Computed values

FeAl7Si8O28 [P1] | r²SCAN | bulk modulus K 141 GPa
Pd4AuIn [C2/m] | r2SCAN+rVV10 (remark: 62% if the elements aren't told apart) | Wulff area fraction of the main facet family 35 %
Sc3TaRu4 [I4/mmm] | r²SCAN | formation energy from the elements -0.66 eV/atom
Ba7CaCu16O16 [I-42m] | r2SCANh | density ρ 5.90 g/cm^3 | energy relative to competing phases 13 meV atom⁻¹
Sr3Zr2O7 [I4/mmm] | r2SCAN+U ΔSCF, scaled to measurement | estimated lowest 4f→5d absorption energy of Ce³⁺ 3.30 eV
WAg8Ge7Si8P24 [Cm] | r²SCAN (remark: the magnetic order is undecided) | largest atomic magnetic moment 0.25 μ_B | magnetic polarization J 0.00 T | Fermi-level spin polarization magnitude 0.00 % | energetic preference for ferromagnetism over the lowest-lying alternative ordering -4 meV per magnetic atom
Mg3Pd3Au2(112) surface [Pmmm] | r²SCAN | vacuum work function 4.36 eV
RhSb3 [Im-3], (100) surface | r2SCAN+rVV10 | surface energy σ 1.12 J m⁻²
KAg [R-3m], scheme: MBD-FI, parts: layers | HSE06+TS | exfoliation energy from HSE06 with the Tkatchenko–Scheffler correction 66.7 meV Å⁻²
NaLa(CO3)2 [Pmc21] | HSE | calculated smallest direct gap 6.77 eV
LaNi2Cu3(10-10) surface [P6/mmm] | the study of adsorption in BEEF-vdW (on RPBE's structures) | σ(E_ads) of OH from the BEEF-vdW ensemble 0.32 eV | BEEF-vdW ensemble uncertainty in the Cl adsorption energy 0.23 eV | standard deviation of E_ads(Cl) − E_ads(OH) over the BEEF-vdW ensemble 0.12 eV
orthorhombic silver chromate | r²SCAN | formation energy from the elements -1.17 eV/atom [experimental value: formation enthalpy = -731.5 kJ/mol (298 K, Barin's thermochemical tables)]
LiPt7 [Fm-3m], neutral Pt vacancy | DFT-LDA | change in total supercell magnetisation on introducing a vacancy 0.00 μ_B
chalcopyrite zinc tin phosphide | r2SCAN+rVV10 | bulk modulus K 76 GPa [experimental value: bulk modulus = 69.4 GPa (chalcopyrite, 298 K)]
Ga27As26N [P1] | r²SCAN | formation energy from the elements -0.43 eV/atom
GaGeTe [R-3m] | HSE06+D3 | V/N 26.5 Å3/atom
PbIn4Te7 [Pmn21] | r2SCAN+rVV10 | shear modulus μ 9 GPa | elastic modulus (E) 23 GPa
ferroelectric lithium tantalate [R3c] | HSE | calculated band gap 5.42 eV [experimental value: band gap = 4.7 eV]
Sc2NbC2 [C2/c] | r²SCAN | V/N 14.7 Å3/atom
ErNiCu [Imma], (211) surface, slab: large | the study of adsorption in BEEF-vdW (on RPBE's structures) | BEEF-vdW ensemble uncertainty in the Cl adsorption energy 0.23 eV | σ(E_ads) of OH from the BEEF-vdW ensemble 0.30 eV | standard deviation of E_ads(Cl) − E_ads(OH) over the BEEF-vdW ensemble 0.11 eV
Tl3SbS3 [R3m] | r2SCAN+rVV10 | density ρ 7.11 g/cm^3 | energy relative to competing phases -10 meV atom⁻¹ | atomization energy per atom 3.13 eV/atom
Rb2MgSnTe4 [I-42m], gap: HSE06, wavelength: 589, thickness: 500 | r2SCAN with independent particles and HSE06's gap, at long wavelengths | n(0) (IPA) 2.43 | Δn(ω→0) in the IPA 0.222
CaBi2Te4 [R-3m] | HSE | calculated band gap 1.42 eV
CaLaGa3OS6 [Cmm2], (201) surface | r²SCAN | surface energy σ 0.67 J m⁻²
La4ZnTe3(100) surface [Pm-3m], slab: large | the study of adsorption in BEEF-vdW (on RPBE's structures) | BEEF-vdW ensemble uncertainty in the H adsorption energy 0.09 eV | BEEF-vdW ensemble uncertainty in the S adsorption energy 0.20 eV | Bayesian error estimate (BEEF-vdW) for the difference in hydrogen and sulfur adsorption energies 0.15 eV
Ta2MoTe6 [C2/m] | r2SCAN+D4 | formation energy from the elements -0.37 eV/atom
HgCd2Te3(11-20) surface [P3m1] | r2SCAN+rVV10 | surface energy σ 0.34 J m⁻²
MgHg2Cd2Te5 [I-4m2], ion: Ag, by: interstitial, directions: 1 | r2SCAN+rVV10 (on a learned potential's structures, which DFT didn't relax again where its forces were small, with any size correction from that potential's own relaxations) | lowest energy barrier for long-range migration of interstitial Ag 0.05 eV
CaCdSi2P4 [I-4] | r2SCAN+rVV10 | density ρ 3.21 g/cm^3 | energy relative to competing phases 80 meV atom⁻¹ | atomization energy per atom 3.89 eV/atom
Ca4Bi3 [I-43d] | r2SCAN+rVV10 | net magnetization 0.00 μB per atom
MnFeSi [Pnma] | r²SCAN | density ρ 6.28 g/cm^3 | energy relative to competing phases -24 meV atom⁻¹ | atomization energy per atom 4.54 eV/atom | electronic density of states at the Fermi level N(EF) 0.29 per eV per atom
Ca5Ge3O11 [P-1] | r2SCAN for the defects, against the other code's G0W0 band edges | p-type doping limit above the G0W0 VBM 2.07 eV | n-type Fermi-level limit below the G₀W₀ conduction band edge 1.51 eV